Computed values

Formula	Symmetry	Case	Method	Remark	Result	expt.
ScBiO4	Cmmm	-	r²SCAN	-	unit-cell edge length a 6.735 angstrom; cell length b 6.992 angstrom; unit-cell edge length c 3.282 angstrom; density 6.831 g/cm³; mean nearest-neighbour distance 2.090 angstrom	-
monoclinic TiHfSe2Te2	P2/m, #10	ε_[010] = -1%, uniaxial	r2SCAN+D3(BJ)	-	wavenumber of the lowest-lying optical phonon at the Brillouin zone centre (negative if imaginary) -117.0 cm-1	-
Ba3SrMg2P4	Cm	-	GGA-PBEsol	-	atomic volume 28.6 Å^3/atom	-
Ga5Al3Sb4As4	Amm2	-3% uniaxial strain along [100]	r²SCAN	without LO-TO splitting	maximum zone-center phonon frequency (no LO-TO splitting) 357 cm-1	-
BaPb3-type Al3Y	-	-	mBEEF	-	enthalpy of formation -0.46 eV atom⁻¹	Al3Y (P63/mmc): formation enthalpy = -185.6 kJ/mol, or -0.4809 eV/atom (Calvet calorimetry)
cubic BiRuTa	F-43m, #216	-	SCAN+rVV10	-	me* 0.20 m_e	-
trigonal Ga2Mg2S5	P-3m1, #164	-	optB88-vdW	-	enthalpy of formation -1.22 eV atom⁻¹	-
monoclinic CaBa2GeTe4	P2/m, #10	-	SevenNet-l3i5 (machine-learned potential)	without LO-TO splitting	maximum zone-center phonon frequency (no LO-TO splitting) 158 cm-1	-
monoclinic PtNb	P2/m, #10	-	GGA-PBEsol	without LO-TO splitting	maximum zone-center phonon frequency (no LO-TO splitting) 238 cm-1	-
trigonal NbTiHf2N4	P3m1, #156	-	GGA-PBEsol	-	wavenumber of the lowest-lying optical phonon at the Brillouin zone centre (negative if imaginary) 98.42 cm-1; phonon-limited in-plane resistivity ρab at room temperature 97.94 micro-ohm cm; phonon-limited electrical resistivity ρc at room temperature 15.02 micro-ohm cm; e-ph coupling constant 0.479; electron mean free path (EMFP) at room temperature 4.363 nm	-
monoclinic Ni2CoMnTe8	C2/m, #12	-	r2SCAN+rVV10	not the ground state	average distance from Co to its 6 nearest neighbors 2.557 angstrom; average distance from Mn to its 6 nearest neighbors 2.672 angstrom	-
tetragonal Pd4GeSi	P4/mmm, #123	-	WC	-	mean density of states in a window of roughly ±0.2 eV centred on EF 0.325 states/eV per atom	-